Simulation summary

- zinc blende GaAs (F4̄3m): MS2 cell volume per atom 23.0 A^3/atom; vs expt.: volume 22.59 Å³/atom (diffraction)
- ordered Si₀.₅Ge₂.₅C₂ (Cm): GFN1-xTB (tight binding) (remark: doubtful: it relaxed to a cell whose proportions differ from the given one's by over 8%) cell volume per atom 14.3 A^3/atom
- SrCaBr2Cl2 (R3m): DFT-PBE cell volume per atom 30.0 A^3/atom
- ordered GaAs₀.₇₅P₀.₂₅ (P4̄3m): PBE+D3(BJ) cell volume per atom 22.5 A^3/atom
- NbTa₅S₄O₄ (Pm): DFT-PBE cell volume per atom 16.9 A^3/atom
- CdZnMg₆S₈ (P1̄): DFT-r2SCAN cell volume per atom 17.8 A^3/atom
- 4Hb-TaSe₂ (P6₃/mmc): DFT (LDA) cell volume per atom 20.4 A^3/atom; vs expt.: volume 21.67 Å³/atom (diffraction)
- ordered Ge₀.₂Si₀.₈C (I4̄m2): PET-OMat-S (machine-learned potential) cell volume per atom 10.8 A^3/atom